TiNbMoCu intermetallic in F$\bar{4}$3m (biaxially strained by -0.5% in the (001) plane) was studied in PET-MAD-S 1.6 (machine-learned potential) (remark: without LO-TO splitting), where its maximum zone-center phonon frequency (no LO-TO splitting) equals 238 cm-1.

Within PBEsol, the nickel arsenide Ni$_5$As in Cmmm (remark: without LO-TO splitting) is found to have a maximum zone-center phonon frequency (no LO-TO splitting) of 293 cm-1.

the barium strontium calcium sulfide BaSr$_2$CaS$_4$ in P2/m was studied in r2SCAN (remark: without LO-TO splitting), where its maximum zone-center phonon frequency (no LO-TO splitting) equals 266 cm-1.

Within HSE06, AgSeF$_6$ in Fm$\bar{3}$m (remark: without LO-TO splitting) is found to have a maximum zone-center phonon frequency (no LO-TO splitting) of 500 cm-1.

scandium dioxide in P$\bar{1}$ (uniaxial [001] strain of +1%) was studied in r2SCAN (remark: without LO-TO splitting), where its maximum zone-center phonon frequency (no LO-TO splitting) equals 1067 cm-1.

Within PBEsol, the barium aluminum molybdenum oxide Ba$_3$Al$_2$MoO$_9$ in P$\bar{3}$m1 (2 GPa) (remark: without LO-TO splitting) is found to have a maximum zone-center phonon frequency (no LO-TO splitting) of 750 cm-1.

Within rVV10, ordered GaTe$_{0.5}$S$_{0.5}$ in P$\bar{3}$m1 (remark: without LO-TO splitting) is found to have a maximum zone-center phonon frequency (no LO-TO splitting) of 286 cm-1.

the barium vanadium oxide Ba$_2$VO$_4$ in I4/mmm (biaxially strained by +1% in the (100) plane) was studied in HSE06 (remark: without LO-TO splitting), where its maximum zone-center phonon frequency (no LO-TO splitting) equals 580 cm-1.

Within r2SCAN, CaGa$_2$P$_2$O$_7$ in R32 (using the CaGa$_2$As$_2$O$_7$ cell parameters) (remark: without LO-TO splitting) is found to have a maximum zone-center phonon frequency (no LO-TO splitting) of 1018 cm-1.

silver sesquioxide in Fdd2 (uniaxial [001] strain of +3%, laterally clamped) was studied in SevenNet-l3i5+D3(BJ) (machine-learned potential) (remark: without LO-TO splitting), where its maximum zone-center phonon frequency (no LO-TO splitting) equals 507 cm-1.

Within MACE-MPA-0 (machine-learned potential), the magnesium zinc indium selenide MgZn$_2$In$_2$Se$_6$ in P1 (remark: without LO-TO splitting) is found to have a maximum zone-center phonon frequency (no LO-TO splitting) of 279 cm-1.

Zn5S2Se2Te in R3m was studied in Stillinger-Weber (force field) (remark: without LO-TO splitting), where its maximum zone-center phonon frequency (no LO-TO splitting) equals 430 cm-1.

Within r2SCAN, Rb$_2$La$_2$SSe$_3$ in P3m1 (remark: without LO-TO splitting) is found to have a maximum zone-center phonon frequency (no LO-TO splitting) of 234 cm-1.

Within PBEsol, ZnGa2SnN4 in I-4 (remark: without LO-TO splitting) is found to have a maximum zone-center phonon frequency (no LO-TO splitting) of 651 cm-1.

Within PET-OMat-S (machine-learned potential), zinc molybdenum oxide in P2/c (remark: without LO-TO splitting) is found to have a maximum zone-center phonon frequency (no LO-TO splitting) of 801 cm-1. As measured, ZnMoO4 (P2/c) has a highest zone-centre phonon of 878 cm⁻¹ (powder, FT-Raman).

Within PET-OMAD-S (machine-learned potential), the potassium beryllium phosphide KBeP in P6$_3$/mmc (remark: without LO-TO splitting) is found to have a maximum zone-center phonon frequency (no LO-TO splitting) of 603 cm-1.

ordered Zr$_{0.5}$Ti$_{0.5}$Mn$_2$ in F$\bar{4}$3m was studied in PBEsol (remark: without LO-TO splitting), where its maximum zone-center phonon frequency (no LO-TO splitting) equals 359 cm-1.

InSbS$_3$ in Cmc2$_1$ (uniaxial [010] strain of +2.4%, laterally clamped) was studied in HSE06+D3(BJ) (remark: without LO-TO splitting), where its maximum zone-center phonon frequency (no LO-TO splitting) equals 333 cm-1.

PbZn3S3Te in P3m1 was studied in PBEsol (remark: without LO-TO splitting), where its maximum zone-center phonon frequency (no LO-TO splitting) equals 327 cm-1.

Within r2SCAN, TiAg3 in P63/mmc (+2% biaxial strain in the (0001) plane) (remark: doubtful; without LO-TO splitting) is found to have a maximum zone-center phonon frequency (no LO-TO splitting) of 204 cm-1.

CrMn$_2$Ga intermetallic in Fm$\bar{3}$m was studied in AM05 (remark: doubtful; without LO-TO splitting), where its maximum zone-center phonon frequency (no LO-TO splitting) equals 288 cm-1.

Ag$_4$S$_3$O$_3$ in P1 (2.5 GPa) was studied in PBEsol (remark: without LO-TO splitting), where its maximum zone-center phonon frequency (no LO-TO splitting) equals 524 cm-1.

the magnesium lead sulfide Mg$_3$Pb$_4$S$_7$ in R$\bar{3}$m (uniaxial [0001] strain of +2.25%, laterally clamped) was studied in PET-MAD-S 1.6 (machine-learned potential) (remark: without LO-TO splitting), where its maximum zone-center phonon frequency (no LO-TO splitting) equals 323 cm-1.

Within r²SCAN+rVV10, ordered W$_{0.5}$Mo$_{0.5}$Se$_2$ in R3m (remark: without LO-TO splitting) is found to have a maximum zone-center phonon frequency (no LO-TO splitting) of 354 cm-1.

Within r2SCAN, CaCdOS in P6$_3$mc (remark: without LO-TO splitting) is found to have a maximum zone-center phonon frequency (no LO-TO splitting) of 554 cm-1.

Within PBEsol, Mg2Cd5S7 in R3m (remark: without LO-TO splitting) is found to have a maximum zone-center phonon frequency (no LO-TO splitting) of 382 cm-1.

Within rVV10, vanadium(IV) selenide in R3m (4 GPa) (remark: without LO-TO splitting) is found to have a maximum zone-center phonon frequency (no LO-TO splitting) of 329 cm-1.

TiSi2-type RuAl$_2$ was studied in PBEsol (remark: without LO-TO splitting), where its maximum zone-center phonon frequency (no LO-TO splitting) equals 470 cm-1.

Within PBEsol, Cr3Si-type V$_3$Pt (remark: without LO-TO splitting) is found to have a maximum zone-center phonon frequency (no LO-TO splitting) of 294 cm-1.

Within HSE06, Ti$_2$PdAg intermetallic in P4/mmm (remark: without LO-TO splitting) is found to have a maximum zone-center phonon frequency (no LO-TO splitting) of 231 cm-1.

Within PET-OMAD-S (machine-learned potential), GaAl$_2$B$_2$N$_5$ in Imm2 (remark: without LO-TO splitting) is found to have a maximum zone-center phonon frequency (no LO-TO splitting) of 1028 cm-1.

La$_6$Ga$_2$NO in Fm$\bar{3}$m was studied in PBEsol (remark: without LO-TO splitting), where its maximum zone-center phonon frequency (no LO-TO splitting) equals 391 cm-1.